First-principles data

tetragonal intermetallic Hf4AgCu [P4/mmm] by r2SCAN → V/N 19.5 Å³/atom
monoclinic LiH2PO3S [Cm] by r2SCAN → V/N 11.7 Å³/atom
rhombohedral francium osmium fluoride (FrOsF6) [R-3m], -2% biaxial strain in the (10-10) plane by HSE06 → V/N 20.3 Å³/atom
HgGa4Sb4S [R3m] by r2SCAN → V/N 28.3 Å³/atom
trigonal Ga3AsSb2 [P3m1], at 6 GPa by HISS+SOC → V/N 24.4 Å³/atom
orthorhombic magnesium orthogermanate [Imma], +2% uniaxial strain along [001] by rigid-ion Morse (force field) → V/N 10.6 Å³/atom [expt.: unstrained Mg2GeO4 (Fd-3m): volume = 10.01 Å³/atom (diffraction)]
K2CaZrS4 [P2/m] by HSE06 → V/N 24.9 Å³/atom
Mn2PtGe [P4/mmm] by HSE03 → V/N 15.7 Å³/atom
Y3AlO [Pm-3m] by optB86b-vdW → V/N 20.7 Å³/atom
rhombohedral Mg2Zn3SSe4 [R3m] by r2SCAN → V/N 23.4 Å³/atom
cubic intermetallic Mo3Ir [Pm-3n], -2% uniaxial strain along [111] by PET-OMat-S (machine-learned potential) → V/N 15.4 Å³/atom
double perovskite strontium aluminum niobate by r2SCAN+D3(BJ)-ATM → V/N 11.7 Å³/atom
cubic intermetallic Au7Sn [Fm-3m] by r2SCAN-L → V/N 18.7 Å³/atom
orthorhombic intermetallic TaPd2 [Immm], +3.6% biaxial strain in the (001) plane by HSE06 → V/N 16.2 Å³/atom [expt.: unstrained TaPd2 (Immm): volume = 15.36 Å³/atom (diffraction)]
AlB2P2As [I-4m2] by PET-OMat-S (machine-learned potential) → V/N 15.3 Å³/atom
trigonal Mg2Zn4S5Te [P3] by PBEsol → V/N 21.6 Å³/atom